Computed values

formula	symmetry	case	theory	result	observed
TaWTi<sub>2</sub>S<sub>8</sub>	P3m1	-	rVV10	formation energy per atom -1.15 eV atom⁻¹	-
MgCd<sub>4</sub>ZnO<sub>6</sub>	Pm	-	r²SCAN	effective mass of electrons 0.23 m_0	-
Ti<sub>2</sub>ZnIn	P4/mmm	-	PBEsol	DOS near E<sub>F</sub> (about ±0.2 eV) 0.989 states/eV per atom; Fermi-surface average of v<sub>F</sub> 3.183 10⁵ m/s; isotropic shear modulus μ (Hill approximation) 53.36 GPa; Young's modulus (Voigt–Reuss–Hill average) 138.7 GPa; elastic stiffness c11 161.7 GPa; elastic stiffness c12 79.32 GPa	-
BaAgP	P6<sub>3</sub>/mmc	-	r²SCAN	volume per atom 26.1 A^3/atom	volume 25.76 Å³/atom (diffraction)
Ca<sub>2</sub>MgNAs	P4/mmm	-	PBEsol	elastic stiffness c44 63.58 GPa; polycrystalline Poisson's ratio ν (Hill average) 0.175; isotropic aggregate V<sub>P</sub> 6.697 km/s; polycrystalline transverse sound velocity 4.202 km/s; Debye temperature from elastic wave velocities 517.4 K	-
ZrGeO4	Cmmm	at 2 GPa	WC	theoretical VBM–CBM gap 1.41 eV	-
ZnHfO<sub>3</sub>	R3c	under uniaxial strain of -0.75% in the [1-100] direction	CHGNet 0.3.0 (machine-learned potential)	volume per atom 11.8 A^3/atom	-
CaZr<sub>2</sub>Ru<sub>2</sub>	I4/mmm	-	LDA	DOS near E<sub>F</sub> (about ±0.2 eV) 0.649 states/eV per atom	-